Computed values

rhombohedral Ta5W2C7 (R-3m), uniaxial strain ∥ [1-100]: +1% by r2SCAN meta-GGA → density of states within about 0.4 eV of the Fermi level 0.345 states/eV per atom, energy relative to the unstrained cell 1.540 meV/atom, uniaxial stress, positive in tension 4.487 GPa
tetragonal CaCdO2 (P4/mmm) by DFT (PBE) → volume 14.9 Å³/atom
monoclinic Tl2BiSbTe4 (C2/m) by PET-MAD-S 1.6 (machine-learned potential) → lowest optical phonon at the zone centre (negative if imaginary) 34.61 cm⁻¹
monoclinic ordered Sc0.5Al0.5N (C2/m), +1.6% isotropic strain within the (010) plane by DFT-LDA → computed smallest direct gap 1.545 eV
WC-type HfN by SevenNet-0 (machine-learned potential) → elastic Debye temperature 411.1 K [measured: HfN (Fm-3m): Debye temperature 421 K (calorimetric)]
Ru, under 10 GPa pressure by DFT (PBEsol) → volume 13.0 Å³/atom [measured: Ru (P63/mmc) at ambient pressure: volume 13.55 Å³/atom (diffraction)]
Pb2SnS2Se (Cm) by HSE06@PBE → computed band gap 0.62 eV
Ga4SeS3 (P3m1), -0.8% biaxial strain in the (0001) plane by HSE06@PBE → computed band gap 2.18 eV
Sc2Te3, sheet by DFT-LDA → ionization potential 5.42 eV
hexagonal ScN (P63mc), lattice fixed to that of InN by HSE06 hybrid DFT → computed smallest direct gap 4.193 eV [measured: unstrained ScN (rock-salt, Fm-3m): smallest direct gap 2.1 eV]
cubic K2TeCl6 (Fm-3m), lattice fixed to that of Tl2TeCl6 by GLLB-SC → computed smallest direct gap 3.795 eV
rhombohedral NdMo6Se8 (R-3) by DFT (PBEsol) (remark: doubtful) → density of states within about 0.4 eV of the Fermi level 0.684 states/eV per atom, spin polarisation near the Fermi level 52.66 %